Computed values

HfTiSnSiO8 in I-4m2 (at 4 GPa) was studied in r2SCAN, where its electron effective mass equals 2.46 m₀.

4H-germanium (+2% biaxial strain in the (0001) plane) was studied in r2SCAN, where its lowest ω$_{opt}$(Γ) (< 0 if imaginary) equals 51.11 1/cm.

A 2D form of BrINbO (+1.5% biaxial strain in its plane) was studied in LAK, where its electron effective mass equals 0.62 m₀.

Co2ZrPt2 in I4/mmm was studied in MACE-MPA-0 (machine-learned potential), where its formation energy from the elements equals -0.34 eV/atom.

Within rev-vdW-DF2, SSeW in P$\bar{6}$m2, #187 (+2% biaxial strain in the (0001) plane, other dimensions held) is found to have a calculated smallest direct gap of 0.699 eV. In experiments on SSeW (alloy, P63/mmc), the optical gap is 1.77 eV (1 layer, micro-photoluminescence peak).

BiCd$_{3}$P in Pmm2, #25 was studied in PBE (remark: doubtful: it includes the strain energy of another functional's geometry), where its formation energy from the elements equals 0.10 eV/atom.

Ga$_{2}$N$_{5}$Sc$_{2}$Y in R$\bar{3}$m, #166 (on the lattice of YSc2In2N5) was studied in PBE, where its calculated VBM–CBM gap equals 1.08 eV.

Within MACE-MPA-0 (machine-learned potential), Ba$_{2}$O$_{6}$SZn in Fm$\bar{3}$m, #225 is found to have a lowest ω$_{opt}$(Γ) (< 0 if imaginary) of 80.78 1/cm.

Within LDA, Mn$_{5}$Ni$_{4}$Pt in P4/mmm, #123 is found to have a mean density of states in a window of roughly ±0.2 eV centred on E$_{F}$ of 0.891 states/eV per atom, a spin polarisation in the vicinity of the Fermi level of -33.03 % and a largest atomic spin magnetic moment of 3.431 μB.

NiO in Fm-3m was studied in PBE (remark: not the ground state), where its mean atomic volume equals 9.4 Å^3/atom. Experimentally, it has a volume of 9.08 Å³/atom (diffraction).

Within PBE, Mg2Pb3Se5 in I4/mmm is found to have an electron effective mass of 0.21 m₀.

Within PBE, BiPb in C2/m, #12 (-1% uniaxial strain along [100]) is found to have a mean density of states in a window of roughly ±0.2 eV centred on E$_{F}$ of 0.557 states/eV per atom, an elastic strain energy of 0.016 meV per atom and a uniaxial stress (tension positive) of -0.116 GPa.

Within GFN1-xTB (tight binding), rock-salt titanium nitride in Fm$\bar{3}$m, #225 (+0.5% uniaxial strain along [001]) is found to have an elastic strain energy of 0.278 meV per atom and a uniaxial stress (tension positive) of 1.293 GPa.

Within r2SCAN, As$_{2}$LaRu$_{2}$ in I4/mmm, #139 (remark: without LO-TO splitting) is found to have a highest-frequency Γ mode without LO–TO splitting of 277 1/cm.

Within MACE-MPA-0 (machine-learned potential), orthorhombic potassium niobate (started as Pm) is found to have a ΔE (vs. Amm2 phase) of 0.00 meV per atom.

Within PBE+U, ordered Cd$_{0.5}$Zn$_{0.5}$F$_{2}$ in Cmmm, #65 is found to have a mean atomic volume of 13.5 Å^3/atom.